MgZn4SeTe4 (space group #160) by r²SCAN -> harmonic mean of the directional hole effective masses 0.290 m0
InB3N4 (space group Pm) by PBEsol -> bulk modulus B 216 GPa
2H-niobium disulfide by rev-vdW-DF2 (remark: without LO-TO splitting) -> highest phonon wavenumber at q = 0 (without LO–TO splitting) 399 cm⁻¹; vs observed: NbS2 (3-layer polytype, R3m): highest zone-centre phonon 450 cm⁻¹ (Raman spectroscopy)
WSi (space group #129), +1% uniaxial strain parallel to [100] by LDA -> near-Fermi-level density of states (DOS, window half-width ≈ 0.2 eV) 0.251 states/eV per atom, ⟨v_F⟩ 4.697 10⁵ m/s, energy relative to the unstrained structure 1.262 meV per atom, uniaxial stress σ (positive in tension) 2.912 GPa
Mg2STe (space group #160) by GLLB-SC -> theoretical bandgap 3.38 eV
CrSe2 (chromium diselenide) (space group #205), same cell size and shape as CrS2 by r²SCAN (remark: without LO-TO splitting) -> highest phonon wavenumber at q = 0 (without LO–TO splitting) 349 cm⁻¹
ScRhNiIn (space group F-43m) by HSEsol -> volume 15.4 Å³/atom
Cs4Na4PoTe3 (space group #107) by revM11 -> theoretical E_g (direct) 6.267 eV
Sc2PN (space group #123), under 3 GPa pressure by optB88-vdW (remark: without LO-TO splitting) -> highest phonon wavenumber at q = 0 (without LO–TO splitting) 460 cm⁻¹
LaSc2NSe2 (space group P-3m1) by MACE-MPA-0 (machine-learned potential) -> elastic stiffness coefficient c44 68.06 GPa, Poisson's ratio from the Hill-averaged bulk and shear moduli 0.250, speed of sound (longitudinal, polycrystalline) 5.316 km s⁻¹, polycrystalline shear wave velocity 3.069 km s⁻¹, θ_D from the mean sound velocity 377.6 K
HfSn3S6Se2 (space group #12) by r²SCAN -> ΔH_f -0.76 eV per atom
Cs2ZnGeCl6 (space group #225) by HISS (remark: doubtful: the cell's symmetry or starting geometry may have kept it from a lower structure) -> volume 27.2 Å³/atom
BeHgZn2Te4 (space group P-4m2) by r²SCAN -> harmonic mean of the directional hole effective masses 0.225 m0
PdAu4Sn (space group C2/m) by r²SCAN -> ΔH_f -0.10 eV per atom
Cu2CdGeS2Se2 (space group Fmm2) by LDA -> ΔH_f -0.40 eV per atom
In2Ge2O7 (indium germanate) (space group #12), same cell size and shape as Y2Ge2O7 by PBEsol -> ε(0) 16.6